With rVV10, we obtain for a 2D sheet of CdI2-type FeI2 (1 layer thick) a vacuum work function of 5.20 eV.

With SevenNet-l3i5 (machine-learned potential), we obtain for SnF2 in No. 225 a cell volume per atom of 17.1 Å³ per atom. When SnF2 (P212121) is measured, the volume is 18.11 Å³/atom (diffraction).

Calculations on TiMo in Cmmm with r2SCAN+D3(BJ)-ATM yield a density of states N(E) averaged over approximately EF ± 0.4 eV of 1.092 states/eV per atom.

Calculations on the (10-10) surface of SiC in P63/mmc (9.9 Å film) with DFT-PBE yield a theoretical Eg of 0.00 eV. When bulk SiC (phase not stated) is measured, the band gap is 3.3 eV.

With PET-OMat-S (machine-learned potential), we obtain for a neutral N vacancy in wurtzite AlN in P63mc (under -1.5% of biaxial strain in the (0001) plane, 36-atom cell, N-rich) an energy of formation of 4.42 eV.

With rev-vdW-DF2, we obtain for a neutral S vacancy (site 4 of 4) in Mo3ReS8 in Pmm2 (24-atom cell) a density of states N(E) averaged over approximately EF ± 0.4 eV of 0.240 states/eV per atom.

With DFT-PBE, we obtain for the (001) rock-salt TlI surface (d_slab = 10.7 Å) an IP of 5.37 eV. Experiment gives TlI (Cmcm) an ionisation energy of 5.6 eV (p-type).

With DFT-PBE, we obtain for silver incorporated on the palladium sublattice (Ag_Pd) in PdPb2 in No. 140 (1 out of 8) a lattice parameter along the a axis of 7.062 Å, a unit-cell parameter c of 5.932 Å, a ⟨d⟩ from the doped site to its 10 NNs of 3.067 Å and a lattice volume change on a per-atom basis of 1.335 %.

With revPBE+D3(BJ), we obtain for a sheet of CdCl2 in R-3m (2 layers) a cleavage energy Ecl of 0.29 J/m2.

With DFT-r2SCAN, we obtain for the (100) Y2Sc2InN5 surface in No. 12 (d_slab = 9.5 Å) (remark: doubtful: it includes the strain energy of another functional's geometry) a γ_surf of 3.29 J/m2.

Calculations on LaY3Al4O12 in No. 229 with DFT-PBEsol (remark: doubtful: it includes the strain energy of another functional's geometry) yield a mixing energy relative to LaAlO3 and YAlO3 in the Pm-3m structure of 2.984 meV/atom.

With PBE+D3(BJ), we obtain for neutral antisite bismuth on the selenium sublattice (Bi_Se) (6-fold site) in BiSb3Se2Te4 in No. 8 (supercell of 30 atoms) (remark: doubtful) a total spin magnetic moment of the cell of 0.489 μB and a max. atomic spin moment ms of 0.055 μB.

With r2SCAN+D3(BJ), we obtain for In2GaSe3 in P1 an average electron effective mass of 0.13 m₀.

With SevenNet-l3i5 (machine-learned potential), we obtain for the (11-20) RbScO2 surface in No. 194 (d_slab = 6.6 Å) a γ_surf of 0.48 J/m2.

With PET-OMat-S (machine-learned potential), we obtain for CdZnO2 in No. 160 a cell volume per atom of 14.6 Å³ per atom.

With SevenNet-l3i5 (machine-learned potential), we obtain for the (11-20) Pb2SSe surface in No. 166 (d_slab = 6.4 Å) a γ_surf of 0.50 J/m2.